Simulation summary

## FeCo2Ni (space group P4/mmm, tetragonal), +1% (100) biaxial strain
PBE results
calculated bandgap energy: 0.00 eV

## HfSnO4 (space group P4/mmm, tetragonal), under 12 GPa
LDA results
calculated bandgap energy: 0.69 eV

## B20 osmium monosilicide
HSE06 results
calculated bandgap energy: 1.18 eV
experiment: band gap 0.34 eV (cubic)

## W3MoSi8 (space group C2/m), at 8 GPa
PBE results
calculated bandgap energy: 0.00 eV

## Zn2SSe (space group P3m1), +1.5% biaxial strain in the (0001) plane
GW (G₀W₀@PBE) results
calculated bandgap energy: 2.79 eV

## beta-YDS (space group C2/m, monoclinic)
PBEsol results
calculated bandgap energy: 4.84 eV

## Te2V2O9 (space group Fdd2, orthorhombic), +3% (001) biaxial strain
r2SCAN results
calculated bandgap energy: 2.32 eV
experiment: unstrained Te2V2O9 (Fdd2): band gap 2.0 eV (single crystal, absorption edge)

## ordered AlAs0.5Sb0.5 (space group R3m, rhombohedral), +2% (11-20) biaxial strain
PBE0 results
calculated bandgap energy: 1.45 eV